Calculated properties

Compound	Space group	Case	Method	Remark	Result	measured
Cu<sub>3</sub>AgPt<sub>2</sub>	P4/mmm, #123	-	r2SCAN+rVV10	-	atomic volume 13.5 Å3/atom	-
LiSrP	P6<sub>3</sub>/mmc, #194	same cell size and shape as SrLiAs	r2SCAN	-	bulk modulus B<sub>0</sub> 36 GPa	-
ZrSc<sub>2</sub>Mg	P4/mmm, #123	-	BEEF-vdW	-	atomic volume 23.6 Å3/atom	-
Al<sub>3</sub>MnSr	Pm-3m, #221	-	r2SCAN	-	Hill shear modulus 44.71 GPa; VRH Young's modulus 111.8 GPa; C<sub>11</sub> 216.6 GPa; C<sub>12</sub> 3.76 GPa; C<sub>44</sub> 22.76 GPa; Voigt-Reuss-Hill Poisson ratio ν<sub>VRH</sub> 0.251	-
FeLiCs<sub>2</sub>Cl<sub>6</sub>	Fm-3m, #225	-	SevenNet-l3i5 (machine-learned potential)	not the ground state	formation enthalpy -1.50 eV per atom	-
Au<sub>2</sub>Mg<sub>2</sub>Ba	I4/mmm, #139	-	PBEsol	without LO-TO splitting	maximum zone-center phonon frequency (no LO-TO splitting) 258 cm⁻¹	-
ZnLiPtPd	I4/mmm, #139	-	r2SCAN	-	atomic volume 13.4 Å3/atom	-
CuCN (copper(I) cyanide)	P6mm, #183	-	PBEsol+D3(BJ)	doubtful: it relaxed to a cell whose proportions differ from the given one's by over 8%	atomic volume 13.6 Å3/atom	-
CrTi<sub>6</sub>Sb<sub>2</sub>	Amm2, #38	-	MACE-MPA-0 (machine-learned potential)	doubtful: it relaxed to a cell whose proportions differ from the given one's by over 8%	atomic volume 17.6 Å3/atom	-
ZnMg<sub>2</sub>PbSe<sub>4</sub>	Pm, #6	-	PBEsol	-	formation enthalpy -0.81 eV per atom	-
CrLaCl<sub>2</sub>F<sub>4</sub>	I4/mmm, #139	AFM, alternating (001) planes	PBEsol+U	-	maximum local spin moment 2.888 Bohr magnetons	-
Lu<sub>2</sub>CN<sub>2</sub>O<sub>2</sub>	P6<sub>3</sub>/mmc, #194	-	r2SCAN	-	atomic volume 13.2 Å3/atom	-
V<sub>2</sub>Al<sub>2</sub>BaO<sub>8</sub>	P-3, #147	-	SevenNet-l3i5 (machine-learned potential)	-	atomic volume 16.7 Å3/atom	-
Mn<sub>2</sub>NbZr	P4/mmm, #123	-	LDA	doubtful: it includes the strain energy of another functional's geometry	formation enthalpy -0.11 eV per atom	-
AlGaCu<sub>2</sub>Te<sub>2</sub>Se<sub>2</sub>	C2, #5	-	r2SCAN	-	formation enthalpy -0.50 eV per atom	-
BaSrO4	C2/m	at 12 GPa	PBEsol+D3(BJ)	-	atomic volume 13.2 Å3/atom	-
Cd3Hg2S3Te2	I-4m2	-	r2SCAN	-	calculated energy gap 0.25 eV	-
C<sub>4</sub>H<sub>6</sub>N<sub>6</sub>O<sub>3</sub>	C2/c, #15	-	HSE06+D3(BJ)	doubtful: it includes the strain energy of another functional's geometry	formation enthalpy -0.09 eV per atom	-
Pt<sub>3</sub>Sc<sub>2</sub>Mg<sub>2</sub>	R-3m, #166	ε<sub>biax</sub> = +3% in the (0001) plane	r2SCAN	-	atomic volume 19.2 Å3/atom	-
ordered Rb1.5K0.5CaPb	Pm	ε_biax = +0.5% in the (100) plane	PET-MAD-S 1.6 (machine-learned potential)	-	atomic volume 52.6 Å3/atom	-
Co<sub>3</sub>YB<sub>2</sub>	P6/mmm, #191	-	PBEsol	-	atomic volume 10.5 Å3/atom	volume 11.01 Å³/atom (diffraction)
TiZrSe<sub>3</sub>Te	Cm, #8	at a pressure of 1.5 GPa	rev-vdW-DF2	-	density of states within about 0.2 eV of the Fermi energy 0.267 states/eV per atom	-
LaCrO3	R-3c	+3% biaxial strain in the (10-10) plane, other dimensions held	mBJ	-	net magnetic moment μ 0.00 Bohr magnetons per atom	-
Bi<sub>3</sub>SbV<sub>4</sub>O<sub>16</sub>	P2, #3	ε<sub>biax</sub> = -0.8% in the (100) plane	r2SCAN	-	calculated smallest direct gap 2.137 eV	-
InZr<sub>2</sub>	Cmcm, #63	-	HSE06	-	atomic volume 22.5 Å3/atom	-
RuSrBa<sub>2</sub>S<sub>6</sub>	I4/m, #87	-	PBEsol	-	cell parameter a 6.475 Å; cell parameter along the c axis 11.48 Å; density 4.524 g cm⁻³; mean nearest-neighbor separation 2.534 Å; minimum distance from Sr to its nearest neighbors 2.800 Å; longest Sr–X distance (X = first-shell neighbor) 3.182 Å	-
W<sub>3</sub>TaSSe<sub>7</sub>	P3m1, #156	uniaxial [11-20] strain of -0.5%	r2SCAN+D3(BJ)	-	density of states within about 0.4 eV of the Fermi energy 0.197 states/eV per atom; E<sub>strain</sub> 0.312 meV per atom; σ (uniaxial, tension positive) -0.930 GPa	-
Zn<sub>6</sub>CdS<sub>7</sub>	R3m, #160	-	PET-OMat-S+D3(BJ) (machine-learned potential)	-	C<sub>44</sub> 25.01 GPa; Voigt-Reuss-Hill Poisson ratio ν<sub>VRH</sub> 0.318; polycrystalline longitudinal elastic wave velocity v<sub>l</sub> 5.126 km s⁻¹; polycrystalline transverse sound velocity 2.647 km s⁻¹; Debye temperature from elastic constants 323.9 K	-
B2 MnPd	Pm-3m	+1.2% biaxial strain in the (001) plane	WC	not the ground state	net magnetic moment μ 2.19 Bohr magnetons per atom	-
Ga<sub>3</sub>Pd<sub>2</sub>Mg<sub>2</sub>	C2/m, #12	-	r2SCAN	-	atomic volume 16.9 Å3/atom	-
Sn<sub>2</sub>MoSe<sub>3</sub>Te<sub>3</sub>	P3m1, #156	-	LDA	-	formation enthalpy -0.17 eV per atom	-
Ga<sub>3</sub>AlNBi<sub>3</sub>	Pmm2, #25	-	vdW-DF3-opt1	-	density of states within about 0.2 eV of the Fermi energy 0.479 states/eV per atom	-